Computed values

Compound & Space group & Method & Volume [Å³ per atom] & measured \\
\hline
Al8Cu4Th & I4/mmm, #139 & r²SCAN & 15 & - \\
ThNi5Si3 & Cmcm & r²SCAN & 14 & - \\
BaZnP2O7 & P-1 & r²SCAN & 13 & volume = 13.01 Å³/atom (diffraction) \\
Cd(H2PO3)2·H2O & P-1, #2 & r²SCAN+rVV10 & 10 & volume = 10.47 Å³/atom (diffraction) \\
Ti2CoNi & P4/mmm & GGA-PBEsol & 13 & - \\
Ni2O5P & Pnma, #62 & r²SCAN & 10 & - \\
Zn4MgS5 & P3m1, #156 & r²SCAN+rVV10 & 20 & - \\
In4Au3K & P4/mmm, #123 & r²SCAN & 25 & - \\
Al2MgSiN4 & Pc, #7 & HSE & 10 & - \\
CuGePSe & R3m, #160 & r²SCAN+rVV10 & 20 & - \\
ZnBe2S3 & Fdd2 & HSE & 16 & - \\
Sb2OS2 & P-1 & HSE06+D3 & 21 & volume = 22.01 Å³/atom (diffraction) \\